Calculated properties

With DFT (r2SCAN), we obtain for hexagonal Gd2O3 (+1.12% shear, axes [1-100] and [0001]) (remark: without LO-TO splitting) a highest zone-center phonon frequency of 476 cm-1. Measurements on unstrained Gd2O3 (Ia-3) find a highest zone-centre phonon of 569 cm⁻¹ (powder, Raman).
Calculations on LaScNi2Ga2 [P-3m1] with hybrid DFT (HSE06) (remark: without LO-TO splitting) yield a highest zone-center phonon frequency of 251 cm-1.